Calculated properties

We ran r2SCAN on L-SbOF and found that its average volume per atom is 16.9 Å³ per atom. Experiment gives it a volume of 16.62 Å³/atom (diffraction).
We ran r2SCAN+rVV10 on trigonal Nd2TeS2 in P-3m1 and found that its average volume per atom is 28.7 Å³ per atom. Measurements on it find a volume of 28.33 Å³/atom (diffraction).
When monoclinic BaPd2S4 in P2_1/m is calculated with r2SCAN, the average volume per atom is 22.5 Å³ per atom.
We ran HSE06 on alpha-GaAsO4 in P3121 and found that its average volume per atom is 14.3 Å³ per atom. Measurements on GaAsO4 (P3121) find a volume of 13.61 Å³/atom (173 K, diffraction).
We ran r2SCAN on tetragonal Cs2CaCl4 in I4/mmm and found that its average volume per atom is 35.8 Å³ per atom.
We ran r2SCAN+U on monoclinic CaMn8O16 in Pc and found that its average volume per atom is 10.8 Å³ per atom.
When orthorhombic PmBi2 in Pnma is calculated with r2SCAN, the average volume per atom is 31.5 Å³ per atom.
We ran r2SCAN+rVV10 on KSb2Se4 in P-1 and found that its average volume per atom is 29.2 Å³ per atom.
We ran r2SCAN on PbFCl-type LaSeF and found that its average volume per atom is 20.6 Å³ per atom.
We ran r2SCAN on TaMoN in P4/nmm and found that its average volume per atom is 12.3 Å³ per atom. Experimentally, TaMoN (P4/nmm) has a volume of 12.34 Å³/atom (diffraction).
When monoclinic SnTe3 in P2_1/m is calculated with optB86b-vdW, the average volume per atom is 33.1 Å³ per atom.
We ran r2SCAN+rVV10 on hexagonal GaTe in P6_3/mmc (no spin) and found that its average volume per atom is 30.6 Å³ per atom. When GaTe (C2/m) is measured, the volume is 29.94 Å³/atom (diffraction).
When orthorhombic SrLaScO4 in Cmc2_1 is calculated with HSE06, the average volume per atom is 14.7 Å³ per atom.
We ran r2SCAN on orthorhombic Ta2Nb2Pd in Fmmm and found that its average volume per atom is 17.3 Å³ per atom.
When triclinic Bi7In9O24 in P1 (no spin) is calculated with r2SCANh, the average volume per atom is 13.7 Å³ per atom.
We ran r2SCAN+rVV10 on hexagonal ordered Cs0.5K0.5Te in P-62m and found that its average volume per atom is 48.0 Å³ per atom.
When rhombohedral Eu7Er8VTe16 in R-3m is calculated with r2SCAN+rVV10, the average volume per atom is 29.9 Å³ per atom.
We ran r2SCAN+rVV10 on rhombohedral Pt3Te8 in R-3 and found that its average volume per atom is 25.1 Å³ per atom.
When orthorhombic MgIrB in Pnma is calculated with r2SCAN+rVV10, the average volume per atom is 12.4 Å³ per atom.
When CsGaS3 in P21/c is calculated with r2SCAN+rVV10, the average volume per atom is 28.2 Å³ per atom.
We ran r2SCAN on antifluorite Rb2Te in Fm-3m and found that its average volume per atom is 52.1 Å³ per atom.
We ran r2SCAN+rVV10 on orthorhombic RaBa(O2)2 in Cmmm and found that its average volume per atom is 17.1 Å³ per atom.
We ran r2SCAN on monoclinic Lu2ZrO5 in C2/c and found that its average volume per atom is 13.8 Å³ per atom.
We ran r2SCAN on alpha-Zr (no spin) and found that its average volume per atom is 23.5 Å³ per atom. As measured, Zr (P63/mmc) has a volume of 23.28 Å³/atom (diffraction).
When cubic Laves phase CaAl2 is calculated with r2SCAN, the average volume per atom is 21.1 Å³ per atom. When CaAl2 (Fd-3m) is measured, the volume is 21.49 Å³/atom (diffraction).
We ran r2SCANh on triclinic Cd7Si8SbAs4P12 in P1 and found that its average volume per atom is 22.0 Å³ per atom.
We ran HSE06 on orthorhombic SmInO3 and found that its average volume per atom is 13.3 Å³ per atom.
When rhombohedral Mn4Co5Ga in R-3m is calculated with r2SCAN, the average volume per atom is 11.7 Å³ per atom.
When tetragonal Nb2Si in I4/mcm is calculated with r2SCAN, the average volume per atom is 16.3 Å³ per atom.
When Ti9SnO20 in C2/m is calculated with r2SCAN, the average volume per atom is 10.6 Å³ per atom.
We ran r2SCAN on orthorhombic ScAsS in Pnma and found that its average volume per atom is 19.8 Å³ per atom.
We ran r2SCAN on cubic TiGeO4 in F-43m and found that its average volume per atom is 22.5 Å³ per atom.